Simulation summary

According to PBEsol, a 2D sheet of ordered Ge$_{0.5}$Sn$_{0.5}$SSe (+1.2% uniaxial strain along a shortest lattice vector) has an ionization energy of 5.99 eV. According to LDA, a 2D sheet of TiCl$_3$ has a net magnetic moment of 0.25 μB/atom. At the PBE level, ordered Ca$_{0.5}$Sr$_{0.5}$TiO$_3$ (P4mm, #99) (+3% biaxial strain in the (001) plane) shows an energy relative to the unstrained cell of 17.61 meV/atom and a mean in-plane stress, positive in tension of 7.971 GPa. According to PBE, MnTe (Cmcm, #63) has a density of states within about 0.4 eV of the Fermi level of 0.657 states/eV per atom and a largest spin moment on one atom of 3.550 μB. Measurements on MnTe (NiAs type, P63/mmc) find an ordered moment of 5 μB (for Mn). At the SevenNet-l3i5 (machine-learned potential) level, ordered GeS$_{0.25}$Se$_{0.75}$ (P4/mmm, #123) shows a lowest optical phonon at the zone centre (negative if imaginary) of -130.4 cm⁻¹. According to PET-OMAD-S (machine-learned potential), RuIrGe$_2$ (Pmc2$_1$, #26) (remark: without LO-TO splitting) has a highest zone-center phonon frequency of 280 cm-1. According to PBE+D3, MgCd$_5$S$_6$ (Cm, #8) has a hole mass (harmonic mean over directions) of 0.365 m_e. At the LDA level, GaYBa$_2$Te$_5$ (Cmc2$_1$, #36) (-3.6% uniaxial strain along [001]) shows a lattice constant a of 4.461 Å, a lattice constant b of 20.16 Å, a lattice constant c of 13.24 Å, a density of 5.974 g/cm³, a mean distance to the nearest neighbour of 2.902 Å and a shortest distance from Ga to its first shell of neighbours of 2.573 Å. Experiment gives GaYBa2Te5 (Cmc21) a = 4.441, b = 20.035, c = 14.053 Å (153 K, diffraction, on the paper's own axes). At the PBEsol level, PdNiAuZn (F-43m) shows a lattice constant a of 6.029 Å, a density of 12.96 g/cm³ and a mean distance to the nearest neighbour of 2.611 Å. At the PBEsol level, YP (F$\bar{4}$3m, #216) shows a bulk modulus of 59 GPa. According to MACE-MPA-0+D3(BJ) (machine-learned potential), β-Y$_2$Si$_2$O$_7$ (C2/m, #12) (+1.6% biaxial strain in the (100) plane, other dimensions held) has an energy relative to the unstrained cell of 5.780 meV/atom and a mean in-plane stress, positive in tension of 4.279 GPa. At the MACE-MPA-0 (machine-learned potential) level, ZrSi$_7$C$_8$ (P3m1, #156) shows a formation energy of -0.15 eV/atom.